Crystal & Symmetry & System & Functional & Remark & Result & measured \\
\hline
Hf$_{2}$SnPtSe$_{8}$ & P2/m & - & HSE06+D3(BJ) & without LO-TO splitting & highest zone-center phonon 260 cm⁻¹ & - \\
Nb$_{2}$AlC & R3m & at the lattice parameters of Nb$_{2}$GaC & DFT (PBEsol) & - & lowest optical phonon at the zone centre (negative if imaginary) 188.4 cm⁻¹ & - \\
CaRu$_{2}$GeAs & I4mm & - & PET-OMat-S (machine-learned potential) & - & formation energy -0.58 eV per atom & - \\
calcium fluoride & Pnnm & - & MS-PBEl & - & volume 16.8 Å³ per atom & CaF2 (Fm-3m): volume 13.59 Å³/atom (298 K, diffraction) \\
NbHgI$_{4}$ & C2/m & - & r2SCAN+rVV10 & - & volume 36.7 Å³ per atom & - \\
Sc$_{2}$AsSe & C2/m & - & DFT (r2SCAN) & - & density of states within about 0.4 eV of the Fermi level 0.413 states/eV per atom & - \\
InAlBP3 & Pmn21 & - & DFT (r2SCAN) & - & electron effective mass 0.37 electron masses & - \\
scandium aluminate & R$\bar{3}$c & - & MN15-L & - & electron effective mass 1.58 electron masses & - \\
ordered Mg$_{0.25}$Hg$_{0.75}$Te & P$\bar{4}$3m & - & r2SCAN+rVV10 & - & formation energy -0.36 eV per atom & - \\
Li6S2Se & I4/mmm & +0.75% biaxial strain in the (001) plane & DFT (r2SCAN) & - & volume 16.4 Å³ per atom & - \\
LiHgBiF6 & P3 & +1% uniaxial strain along [0001], other dimensions held & DFT (r2SCAN) & - & mean distance to the nearest neighbour 2.175 Å; shortest distance from F to its first shell of neighbours 2.088 Å; longest distance from F to its first shell of neighbours 2.500 Å & - \\
Ti$_{3}$Sn & Pm$\bar{3}$m & (001) in-plane biaxial strain of +1.6% & PET-OMat-S (machine-learned potential) & without LO-TO splitting & highest zone-center phonon 244 cm⁻¹ & - \\
HfTeH2 & Pmn21 & - & DFT (r2SCAN) & - & volume 13.8 Å³ per atom & - \\
BiAlF6 & R-3 & at 4 GPa & HSE06+BSE & - & binding energy of the lowest direct exciton 1.222 eV; energy of the lowest bright exciton 5.843 eV; refractive index at 589 nm with excitons 1.707 & - \\
MgBeGe2P4 & I-4 & +1% biaxial strain in the (110) plane & SCAN0 & - & theoretical smallest direct gap 2.747 eV & - \\
Si$_{5}$CGe$_{4}$ & I$\bar{4}$m2 & pressure: 3 GPa & DFT (PBEsol) & - & volume 18.1 Å³ per atom & - \\
LuCuSi & P6$_{3}$mc & +3% biaxial (0001) strain at constant perpendicular cell length & DFT (r2SCAN) & - & lowest optical phonon at the zone centre (negative if imaginary) 92.26 cm⁻¹ & - \\
HgMgZn2SeTe3 & Pm & - & hybrid DFT (HSE06) & - & formation energy -0.65 eV per atom & - \\
PdNiB2 & Pmn21 & - & r2SCAN+rVV10 & - & volume 9.1 Å³ per atom & - \\
ordered Cd$_{0.8}$Mg$_{0.2}$Se$_{0.4}$Te$_{0.6}$ & R3m & - & EV93 & - & hole mass (harmonic mean over directions) 0.343 m_e & - \\
K$_{3}$Na$_{6}$AsP$_{2}$ & Immm & - & HSEsol & doubtful: it includes the strain energy of another functional's geometry & energy of mixing from KNa2P and KNa2As in the Fm-3m structure 1.175 meV/atom & - \\
Y6AlGaSe4 & C2/m & +1.5% biaxial strain in the (001) plane, other dimensions held & DFT (r2SCAN) & - & lowest optical phonon at the zone centre (negative if imaginary) 84.28 cm⁻¹ & - \\
Hf$_{2}$TaSe$_{3}$Te$_{3}$ & P3m1 & (0001) in-plane biaxial strain of -1.5% & TM & - & density of states within about 0.2 eV of the Fermi level 0.429 states/eV per atom & - \\
HgInI & F-43m & - & hybrid DFT (HSE06) & - & formation energy -0.33 eV per atom & - \\
silver aluminate & P6$_{3}$/mmc & +1.5% biaxial (11$\bar{2}$0) strain at constant perpendicular cell length & hybrid DFT (HSE06) & - & theoretical smallest direct gap 3.797 eV & - \\
ordered Mg$_{0.25}$Cd$_{0.75}$Te & Amm2 & - & LC-ωPBE & - & theoretical smallest direct gap 6.556 eV & - \\
SrAgPt$_{2}$Sn & I$\bar{4}$m2 & - & DFT (PBEsol) & - & bulk modulus 100 GPa & - \\
rock-salt titanium nitride & Fm$\bar{3}$m & +2.4% biaxial (111) strain at constant perpendicular cell length & DFT (PBEsol) & - & resistivity times mean free path, ρλ (in the basal plane) 6.232 10⁻¹⁶ Ω m²; resistivity times mean free path, ρλ (along c) 5.944 10⁻¹⁶ Ω m²; energy relative to the unstrained cell 22.59 meV/atom; mean in-plane stress, positive in tension 15.46 GPa & - \\
CdHg$_{2}$In$_{3}$Sb$_{3}$Se$_{3}$ & Cm & at the lattice parameters of CdHg$_{2}$In$_{3}$Sb$_{3}$S$_{3}$ & DFT (PBEsol) & - & lowest optical phonon at the zone centre (negative if imaginary) 18.02 cm⁻¹ & - \\
In$_{5}$Ga$_{2}$Sb$_{3}$As$_{4}$ & R3m & uniaxially strained by -3.6% along [0001], zero transverse strain & CHGNet 0.3.0 (machine-learned potential) & - & energy relative to the unstrained cell 6.686 meV/atom; uniaxial stress, positive in tension -2.000 GPa & - \\
trichromium silicide & Pm$\bar{3}$n & - & optB86b-vdW & - & volume 11.3 Å³ per atom & volume 11.81 Å³/atom (diffraction) \\
LiPd$_{2}$Ni$_{9}$ & P$\bar{3}$m1 & - & DFT (PBEsol) & - & transverse speed of sound in a polycrystal 3.149 km/s; elastic Debye temperature 467.8 K & - \\